Calculated properties

BaZnAsH (P3m1) was studied in WC, where its calculated smallest direct gap equals 1.010 eV. monoclinic InGaPAs (#6) was studied in MS0 (remark: doubtful: it includes the strain energy of another functional's geometry), where its energy of formation equals -0.29 eV per atom. Within GGA-PBEsol, tetragonal YVO4 (#141) (uniaxial strain ε = +1.5% along [001]) (remark: without LO-TO splitting) is found to have a top optical phonon of 894 cm⁻¹. In experiments on unstrained YVO4 (I41/amd), the highest zone-centre phonon is 891 cm⁻¹ (powder, FT-Raman). Ta4Nb3 (P6/mmm) (-1.2% biaxial strain in the (0001) plane) was studied in GGA-PBEsol (remark: without LO-TO splitting), where its top optical phonon equals 340 cm⁻¹. orthorhombic Zr4RuCu (#65) was studied in GGA-PBEsol, where its bulk modulus equals 136 GPa. tetragonal K2Li2SeTe (#99) was studied in TPSSh, where its calculated smallest direct gap equals 3.244 eV. Within GGA-PBEsol, LiIrS2 (R-3m) (remark: doubtful: two programs disagree under PBEsol) is found to have a static permittivity of 37.5. Within vdW-DF-cx, tetragonal MgHgSn2P4 (#82) (uniaxial strain ∥ [001]: +1.6%, transverse dimensions constant) is found to have an energy relative to the unstrained cell of 1.734 meV/atom and a uniaxial stress, positive in tension of 1.340 GPa. Within AM05, monoclinic MgHgZn2Te2Se2 (#5) is found to have a volume of 28.8 Å³ per atom. cubic Ru3Si (#225) (constrained to the Fe3Si lattice) was studied in BLYP, where its density of states within about 0.2 eV of the Fermi level equals 1.389 states/eV per atom and its mean Fermi velocity equals 2.445 10⁵ m/s. Within GGA-PBEsol, monoclinic VAu5 (#10) ((001) in-plane biaxial strain of +0.75%) is found to have a net moment of 0.00 μB per atom. Within PET-OMat-S+D3(BJ) (machine-learned potential), rhombohedral In3Al2P2As3 (#160) ((0001) in-plane biaxial strain of -0.5%) is found to have an energy relative to the unstrained cell of 0.555 meV/atom and a mean in-plane stress, positive in tension of -0.699 GPa.